Calculated properties

| compound | symmetry | system | theory | remark | result | expt. |
|---|---|---|---|---|---|---|
| Ag3In | P-3m1 | - | PBEsol | doubtful | basal-plane resistivity due to electron-phonon scattering at 300 K 5.721 μΩ-cm | - |
| hexagonal diamond Si | P63/mmc | ε_biax = +3% in the (0001) plane | r²SCAN | - | calculated min. direct gap 0.825 eV | unstrained Si (Fd-3m): smallest direct gap 3.4 eV (300 K) |
| dolomite CaMgC2O6 | R-3 | at a pressure of 12 GPa | PBEsol | - | single-crystal elastic constant C33 156.2 GPa; single-crystal elastic constant C44 55.87 GPa; polycrystalline Poisson's ratio ν (Hill average) 0.339; longitudinal sound speed in the polycrystalline material 8.351 km s⁻¹; polycrystalline transverse sound velocity 4.118 km s⁻¹; Debye temperature from elastic constants 648.1 K | CaMgC2O6 (R-3) at ambient pressure: Debye temperature 602.5 K (single crystal, 298 K, from elastic constants, Hill average from single-crystal elastic constants, ultrasonic pulse); CaMgC2O6 (dolomite, R-3) at ambient pressure: C33 113 GPa (298 K), C44 39.8 GPa, Poisson's ratio 0.295, longitudinal speed of sound 7.05 km/s, transverse speed of sound 3.96 km/s |
| TiAl2B6 | R-3m | - | LDA | - | enthalpy of formation -0.36 eV atom⁻¹ | - |
| Si2As2O | Cmc21 | - | PBE+D3 | doubtful: it includes the strain energy of another functional's geometry | enthalpy of formation -0.66 eV atom⁻¹ | - |
| Na5LiS3 | Imm2 | - | PBEsol | - | average ε∞ 3.601; directionally averaged long-wavelength refractive index 1.897 | - |
| ε-FeSi | P213 | at 1.5 GPa | PBEsol | doubtful: the gap is so narrow that the bands may be crossed or inverted | calculated min. direct gap 0.153 eV | FeSi (cubic FeSi (B20), P213) at ambient pressure: smallest direct gap 0.07 eV (single crystal, 7 K, spectroscopic ellipsometry) |
| SnGe | P-3m1 | - | r²SCAN | - | electronic density of states near the Fermi level (within about 0.2 eV) 0.182 states/eV per atom; ⟨vF⟩ 4.374 10⁵ m/s | - |
| Mg2Si | Fm-3m | - | PBE | - | volume 21.4 Å3/atom | volume 21.34 Å³/atom (diffraction) |
| In2GaN3 | I4/mmm | - | PBEsol | - | bulk modulus 186 GPa | - |
| InGaN2 | R-3m | - | PBEsol | doubtful | directionally averaged hole effective mass (harmonic mean) 0.598 m0 | - |
| AlB2-type NbB2 | P6/mmm | -1% axial strain in the [0001] direction | r²SCAN | - | electronic density of states near the Fermi level (within about 0.2 eV) 0.320 states/eV per atom; ⟨vF⟩ 8.573 10⁵ m/s; isotropically averaged Drude plasma energy 8.610 eV; free-carrier plasma energy in the ab plane 8.434 eV; free-carrier plasma energy in the c direction 8.949 eV; directionally averaged resistivity–mean free path product 6.120 10⁻¹⁶ Ω m² | - |
| NaNCO | R3m | ε_biax = +1.2% in the (0001) plane | PBEsol | - | single-crystal elastic constant C33 84.31 GPa; single-crystal elastic constant C44 1.46 GPa; E_strain 0.295 meV/atom; mean in-plane stress σ∥ (positive = tensile) 0.446 GPa; polycrystalline Poisson's ratio ν (Hill average) 0.390 | - |
| fcc Al | - | ε_biax = -0.75% in the (001) plane | r²SCAN | - | basal-plane resistivity scaling figure of merit (ρ0λ) 5.436 10⁻¹⁶ Ω m²; ρλ product along [001] 5.308 10⁻¹⁶ Ω m² | - |
| TaWMo2 | Fm-3m | - | r²SCAN | - | volume 16.2 Å3/atom | - |
| NbW | Pm-3m | periodic 1/1 multilayer | CHGNet 0.3.0 (machine-learned potential) | - | volume 17.2 Å3/atom | - |
| Mg3HgSe4 | P-43m | - | PET-OMat-S+D3(BJ) (machine-learned potential) | without LO-TO splitting | highest-frequency Γ mode without LO–TO splitting 301 cm⁻¹ | - |
| rock-salt MgSe | Fm-3m | under +3.6% shear between [110] and [001] | GW (G0W0@PBE) | - | calculated band-gap energy 2.71 eV | unstrained MgSe (zincblende, F-43m): band gap 4.0 eV |
| rock-salt CaO | Fm-3m | under biaxial strain of +3.6% in the (001) plane, other dimensions fixed | PBE | - | average electron effective mass 0.61 m0 | unstrained CaO (phase not stated): electron mass 0.5 m_e (700 K, Hall mobility) |
| antifluorite Li2Se | Fm-3m | - | PBEsol | - | average electron effective mass 0.37 m0 | - |
| zinc-blende ZnS | F-43m | +2% uniaxial strain along [110] | PBE+D4+U | - | average electron effective mass 0.19 m0 | unstrained ZnS (zincblende, F-43m): electron mass 0.34 m_e (average mass at zone centre) |
| Al2Cu | P-3m1 | - | PBEsol | - | basal-plane resistivity due to electron-phonon scattering at 300 K 4.503 μΩ-cm; phonon-induced electrical resistivity in the c direction at 300 K 8.509 μΩ-cm; λe-ph 0.280; electronic mean free path at T = 300 K 19.70 nm | Al2Cu (I4/mcm): resistivity 6 μΩ cm; Al2Cu (body-centered tetragonal, I4/mcm): resistivity 8 μΩ cm |
| PtCoO2 | R-3m | ε_biax = +4.5% in the (0001) plane | PBEsol | - | a 2.937 Å; unit-cell edge length c 17.30 Å; density ρ 11.02 g/cc; average nearest-neighbor distance ⟨dNN⟩ 1.937 Å; shortest bond length from Pt to its first coordination sphere 1.976 Å; maximum first-shell bond length around platinum 1.976 Å | unstrained PtCoO2 (delafossite, R-3m): a = 2.82, c = 17.8 Å |
| TiAgNiAl | P4mm | lattice parameters set to TiRuNiAl values | PBE | - | calculated band-gap energy 0.00 eV | - |